DFT results

According to r2SCAN+SOC, orthorhombic Ca2Mg4Pd3Pt (space group Amm2) has a density of states within about 0.4 eV of the Fermi level of 0.350 states/eV per atom.

According to PET-OMat-S+D3(BJ) (machine-learned potential), monoclinic GaSBr (space group C2/m) has a bulk modulus of 17 GPa.

According to DFT (PBEsol), orthorhombic FrK3Cl4 (space group Cmmm) has a formation energy of -1.96 eV per atom.

According to DFT (PBEsol), hexagonal Sc2Te (space group P63/mmc) has a density of states within about 0.2 eV of the Fermi level of 1.814 states/eV per atom, a shear modulus (Hill average) of 32.37 GPa, a Young's modulus (Hill average) of 82.39 GPa, an elastic constant C11 of 87.57 GPa, an elastic constant C12 of 40.25 GPa and an elastic constant C13 of 40.20 GPa.

At the SCAN+rVV10 level, tetragonal zirconium silicon sulfide (space group P4/nmm) shows a volume of 17.0 Å³ per atom. Experiment gives it a volume of 16.95 Å³/atom (diffraction).

According to PBEsol+D3, Be3Zn3S4Te2 (space group P3m1) has a hole mass (harmonic mean over directions) of 0.351 m_e.

According to r2SCAN meta-GGA, orthorhombic HgZn5Te6 (space group C222) has a lattice constant a of 6.188 Å, a lattice constant b of 18.56 Å, a lattice constant c of 6.188 Å, a density of 6.043 g/cm³ and a mean distance to the nearest neighbour of 2.664 Å.

According to OFR2, TiTaZn4 (space group P4/mmm) has a density of states within about 0.2 eV of the Fermi level of 0.456 states/eV per atom.